Within DFT (r2SCAN), an As_Si center in SrAg2GeSi (space group I4mm) (1 out of 5) is found to have a DOS within ~0.4 eV of EF of 0.281 states/eV per atom.
Within AM05, a neutral Cd_Zn center (site 2 of 2) in CdHgZn2S4 (space group Pm) (32-atom simulation cell, with respect to the elemental phases) (remark: doubtful: it includes the strain energy of another functional's geometry) is found to have a formation enthalpy of 0.05 eV.
Within SevenNet-l3i5 (machine-learned potential), a (11-20)-oriented surface of scandium antimonide (space group P63/mmc) (film 4.1 angstroms in thickness) is found to have a surface energy σ of 0.89 J/m².
Within hybrid DFT (HSE06), a (001) film of Pt2NiCu3 (about 11 Å thick (on the ordered crystal's own axes), with Fe for the outermost Cu) is found to have a max. atomic spin moment ms of 3.658 μB.
Within HISS, a (010)-oriented surface of La2Mn2CGe2 (space group C2/m) (film 10.2 angstroms in thickness) (remark: doubtful) is found to have a work function φ of 3.50 eV.
Experiment gives undoped Sr3Sc2Cu2O5Se2 (I4/mmm) a band gap of 2.9 eV. Within hybrid DFT (HSE06), a Bi_Se center in Sr3Sc2Cu2O5Se2 (space group I4/mmm) (1 out of 4) is found to have a calculated widest band gap in the vicinity of the Fermi level of 1.816 eV and a calculated HOMO-LUMO gap of 0.000 eV.
Within SOGGA, a (010)-oriented surface of CuSbS (space group Pnma) (film 4.0 angstroms in thickness) (remark: doubtful: it includes the strain energy of another functional's geometry) is found to have a surface energy σ of 0.43 J/m².
Within HSE06+D3, an ultrathin sheet of AlSCl (space group P3m1) (N = 2 layers) (remark: doubtful) is found to have a conduction band minimum below the vacuum level of 5.50 eV.
Within hybrid DFT (HSE06), a Zr_Ca center in CaRuNiSi2 (space group I-4m2) (1 out of 5) is found to have a substitution energy E_sub of -0.43 eV.
An In_Sb center in TiNb2Sb (space group P42/mmc) (1 out of 8) was studied in hybrid DFT (HSE06), where its substitution energy E_sub equals 1.48 eV.
Within DFT (PBEsol), MgZrRh (space group P4/nmm) is found to have a bulk modulus K of 89 GPa.
A neutral C-on-Zn antisite in SrZnC2N4 (space group P21/m) (32-atom cell, from the pure elements) was studied in SG4, where its formation enthalpy equals 2.72 eV.
Within DFT (r2SCAN), a neutral N interstitial in Sc4CN (space group P2/m) (24-atom cell, from the pure elements) is found to have a formation enthalpy of -2.77 eV.
A Se_Te center in CsRbHgTe (space group F-43m) (1 out of 8) was studied in DFT (r2SCAN), where its substitution energy E_sub equals 0.00 eV.
V3Ag2 (space group I4/mmm) was studied in r2SCAN+SOC, where its DOS within ~0.2 eV of EF equals 0.742 states/eV per atom.
Within r2SCAN+D3(BJ)-ATM, MgHg4STe4 (space group I-4m2) is found to have a mean atomic volume of 32.7 A^3/atom.